First-principles data

crystal; space group; case; theory; remark; result; measured
cadmium chloride; -; 2D form, +1% uniaxial strain in its plane, at right angles to a shortest lattice vector; GGA-PBE; -; "E(ε) − E(0) 0.243 meV atom⁻¹; in-plane uniaxial stress (+ tensile, − compressive) 0.239 N/m"; -
Hf3GeO8; Pmmm; -; r²SCAN; -; "volumetric mass density 8.694 g/cm3; avg. NN distance rNN 2.007 angstrom; unit-cell parameter a 3.134 angstrom; unit-cell parameter b 6.660 angstrom; unit-cell edge length c 6.737 angstrom; average nearest-neighbor distance at the 6-coordinate Hf site 2.063 angstrom"; -
AgInSTe; R3m; -; GGA-PBEsol; -; E_f -0.23 eV/atom; -
GaB3N2As2; P3m1; -; LDA; -; theoretical bandgap 0.00 eV; -
Ge2OF2; C2/m; -1% biaxial strain in the (001) plane; r2SCAN+rVV10; -; "E(ε) − E(0) 0.760 meV atom⁻¹; direction-averaged in-plane stress σip (positive for tension) -0.356 GPa"; -
cubic PbTiO3; Pm-3m; at 4 GPa; GGA-PBEsol; -; theoretical bandgap 1.54 eV; -
CoSnF6; Fm-3m; -; PET-OMat-S (machine-learned potential); -; bulk elastic modulus 77 GPa; -
cubic SrHfO3; Pm-3m; -; rSCAN; -; theoretical direct gap Eg,dir 4.666 eV; SrHfO3 (Pnma): band gap 6.1 eV (film, spectroscopic ellipsometry)
tungsten disilicide; P6_422; on the lattice of TaSi2; GGA-PBE; -; "shear modulus (VRH average) 109.8 GPa; VRH Young's modulus 265.5 GPa; C11 264.9 GPa; C12 43.39 GPa; C13 107.0 GPa; C33 370.2 GPa"; unstrained WSi2 (I4/mmm): shear modulus 204 GPa, Young's modulus 468 GPa
SiSn; Cm; -2% biaxial strain in the (100) plane; GGA-PBEsol; -; "density of states within about 0.2 eV of the Fermi energy 0.108 states/eV per atom; E(ε) − E(0) 8.962 meV atom⁻¹; direction-averaged in-plane stress σip (positive for tension) -2.639 GPa"; -
Tl2BiSbS4; C2/m; -; GGA-PBEsol; doubtful: the gap is so narrow that the bands may be crossed or inverted; theoretical direct gap Eg,dir 0.033 eV; -
ZrHf3Si4; Cmc21; Cmc21 order with 50% unlike pairs; MACE-MPA-0 (machine-learned potential); -; V/N 17.2 Å3/atom; -